{"formula": "cadmium metastannate (CdSnO3)", "sg": "No. 62", "xc": "SevenNet-l3i5+D3(BJ) (machine-learned potential)", "volume [Å3/atom]": 12.5}
{"formula": "β-mercury(I) molybdate", "sg": "No. 14", "case": "ε = +2.4% along [001], all other strain components zero", "xc": "r²SCAN+D3(BJ)", "harmonic mean of the directional hole effective masses [m₀]": 0.820, "ΔE vs. the undeformed cell [meV atom⁻¹]": 1.177, "uniaxial stress (tension positive) [GPa]": 1.090}
{"formula": "Ag2In2Sn intermetallic", "sg": "No. 8", "xc": "PET-OMAD-S (machine-learned potential)", "enthalpy of formation [eV atom⁻¹]": 0.03}
{"formula": "tantalum molybdenum carbide (TaMoC2)", "sg": "No. 164", "xc": "SevenNet-l3i5 (machine-learned potential)", "enthalpy of formation [eV atom⁻¹]": -0.02}
{"formula": "ordered Ga0.5Al0.5P0.5Sb0.5", "sg": "No. 160", "case": "biaxial ε∥ = -2.25%, (0001) plane", "xc": "DFT-PBEsol", "volume [Å3/atom]": 23.7}
{"formula": "SrPbTi2O6", "sg": "Pmm2", "case": "at 16 GPa", "xc": "optB88-vdW", "remark": "doubtful", "volume [Å3/atom]": 11.4}
{"formula": "ordered WSe1.75S0.25", "sg": "No. 8", "xc": "mBJ", "remark": "doubtful", "effective mass of electrons [m₀]": 0.51}
{"formula": "hexagonal lanthanum(III) oxide", "sg": "No. 164", "case": "biaxial ε∥ = +1.5%, (10-10) plane", "measured": "unstrained La2O3 (Ia-3): volume 18.62 Å³/atom (diffraction)", "xc": "DFT-PBEsol", "volume [Å3/atom]": 16.2}
{"formula": "K2SeBr6", "sg": "Fm-3m", "case": "+0.5% uniaxial strain along [110]", "measured": "unstrained K2SeBr6 (Fm-3m): volume 30.91 Å³/atom (diffraction)", "xc": "DFT (LDA)", "volume [Å3/atom]": 29.1}
{"formula": "Hf3Ti3Al6C10", "sg": "P-3m1", "case": "on the lattice of Hf3V3Al6C10", "xc": "DFT-PBEsol", "average nearest-neighbor distance [angstrom]": 2.074, "average distance from the Ti site to its first coordination shell [angstrom]": 2.194}
{"formula": "beryllium cadmium zinc telluride (BeCd4Zn3Te8)", "sg": "No. 6", "xc": "DFT (LDA)", "a [angstrom]": 7.526, "cell parameter along the b axis [angstrom]": 4.319, "c-axis length [angstrom]": 14.29, "mass per unit volume [g/cc]": 5.991, "average nearest-neighbor distance [angstrom]": 2.598, "angle between the a and c axes of the conventional cell [deg]": 90.32}
{"formula": "boron monoarsenide (BAs)", "sg": "No. 194", "measured": "BAs (cubic (zinc blende), F-43m): band gap 1.82 eV (single crystal, 300 K, UV-visible absorption)", "xc": "B3PW91", "calculated energy band gap [eV]": 0.00}
{"formula": "magnesium lead oxide (MgPbO3)", "sg": "No. 161", "xc": "MACE-MPA-0 (machine-learned potential)", "B0 [GPa]": 122}
{"formula": "TaNbTiN3", "sg": "P-62m", "xc": "DFT (LDA)", "calculated energy band gap [eV]": 0.00}
{"formula": "Al3B5N8", "sg": "No. 25", "case": "P = 3 GPa", "xc": "DFT (r2SCAN)", "effective mass of electrons [m₀]": 0.79}
{"formula": "CuPt-ordered Ga0.5Al0.5As", "case": "P = 2 GPa", "xc": "DFT (LDA)", "calculated lowest direct bandgap [eV]": 1.013}
{"formula": "nickel monoxide (NiO)", "sg": "No. 166", "case": "+3% biaxial (0001) strain at constant perpendicular cell length", "xc": "rigid-ion Morse (force field)", "ΔE vs. the undeformed cell [meV atom⁻¹]": 21.90, "mean biaxial stress (tension positive) [GPa]": 11.82}
{"formula": "CdHgSTe", "sg": "P2", "case": "+3% biaxial strain in the (100) plane", "xc": "DFT-PBE", "effective mass of electrons [m₀]": 0.20}
{"formula": "simple cubic elemental bismuth", "sg": "No. 221", "measured": "Bi (R-3m): volume 34.99 Å³/atom (4 K, diffraction)", "xc": "DFT (LDA)", "volume [Å3/atom]": 32.6}
{"formula": "sodium manganese chloride (Na2MnCl4)", "sg": "No. 55", "case": "AFM, alternating (010) planes", "measured": "Na2MnCl4 (Pbam): volume 22.66 Å³/atom (diffraction)", "xc": "RPBE", "volume [Å3/atom]": 24.9}
{"formula": "AgNbO3", "sg": "R3c", "measured": "AgNbO3 (Pbcm): optical gap 2.8 eV (roughly, at an unstated temperature, by optical absorption, on a polycrystal)", "xc": "RPBE", "calculated lowest direct bandgap [eV]": 2.207}
{"formula": "Ti3Ir3GeSi2", "sg": "No. 174", "case": "+2% biaxial (0001) strain at constant perpendicular cell length", "xc": "DFT-PBEsol", "density of electronic states g(E) within roughly 0.2 eV on either side of the Fermi level [states/eV per atom]": 0.836, "ΔE vs. the undeformed cell [meV atom⁻¹]": 19.08, "mean biaxial stress (tension positive) [GPa]": 10.12}
{"formula": "gallium tantalum carbide (GaTaC2)", "sg": "No. 186", "xc": "RPBE", "remark": "without LO-TO splitting", "highest optical phonon frequency at Γ [1/cm]": 775}
{"formula": "ordered Cd0.25Zn0.75Se", "sg": "No. 8", "case": "P = 12 GPa", "measured": "Cd0.25Zn0.75Se (alloy, F-43m): band gap 2.46 eV (film, 15 K, photoluminescence)", "xc": "DFT (LDA)", "calculated lowest direct bandgap [eV]": 1.341}
{"formula": "FePtPd2 intermetallic", "sg": "No. 225", "xc": "DFT-PBEsol", "magnetic moment per atom [μB per atom]": 0.97}
{"formula": "Pd3Au3Sn2 intermetallic", "sg": "No. 166", "case": "in the Co3Au3Sn2 lattice", "xc": "DFT-PBEsol", "average nearest-neighbor distance [angstrom]": 2.588, "average distance from the Pd site to its first coordination shell [angstrom]": 2.741}
{"formula": "ordered HgS0.25Se0.75", "sg": "No. 8", "xc": "DFT (LDA)", "mean Hg-site bond distance (CN = 4) [angstrom]": 2.604}
{"formula": "Ga3PAs2", "sg": "I-4m2", "xc": "hybrid DFT (HSE06)", "calculated lowest direct bandgap [eV]": 1.484}
{"formula": "niobium boride (Nb5B6)", "sg": "No. 65", "xc": "DFT-PBE", "remark": "doubtful: it includes the strain energy of another functional's geometry", "enthalpy of formation [eV atom⁻¹]": -0.78}
{"formula": "silver lithium oxide (AgLi7O4)", "sg": "No. 10", "xc": "WC", "volume [Å3/atom]": 12.7}
{"formula": "ordered BiSbS1.5Te1.5", "sg": "No. 8", "case": "biaxial ε∥ = +2%, (010) plane", "xc": "MACE-MPA-0+D3(BJ) (machine-learned potential)", "volume [Å3/atom]": 29.5}
{"formula": "Zr6GaSn intermetallic", "sg": "No. 187", "case": "in the Ti6GaSn lattice", "xc": "DFT-PBE", "average nearest-neighbor distance [angstrom]": 2.857, "mean Zr-site bond distance (CN = 12) [angstrom]": 2.901}